Simulation summary

Experimentally, unstrained V2MoO8 (Cmm2) has a volume of 13.18 Å³/atom (diffraction). DFT-LDA gives vanadium molybdenum oxide (V₂MoO₈) [Cmm2] (biaxially strained by +1% in the (001) plane) a cell volume per atom of 12 A^3/atom. HSE06 hybrid DFT gives La₂MgSiO₆ [I4/m] (biaxially strained by -2.4% in the (001) plane) a theoretical energy band gap of 4.5 eV. PBEsol+SOC gives ScLiZnAl [F-43m] a near-Fermi-level density of states (DOS, window half-width ≈ 0.2 eV) of 0.380 states/eV per atom, a mean Fermi velocity ⟨vF⟩ of 5.745 10⁵ m/s, a shear modulus (VRH average) of 49.81 GPa, a Hill Young's modulus EH of 122.0 GPa, an elastic stiffness coefficient c11 of 116.2 GPa and an elastic stiffness coefficient c12 of 52.53 GPa. r2SCAN meta-GGA gives hafnium tin oxide (HfSnO₄) [Cmmm] (at 7.5 gigapascals) a lowest q = 0 optical phonon frequency ν_opt (minus sign if imaginary) of 95.78 1/cm, a directionally averaged lattice thermal conductivity κL at 300 K of 36.83 W m-1 K-1 and an isotropic average of the lattice thermal conductivity tensor at 300 K in the absence of isotopic disorder of 37.58 W m-1 K-1.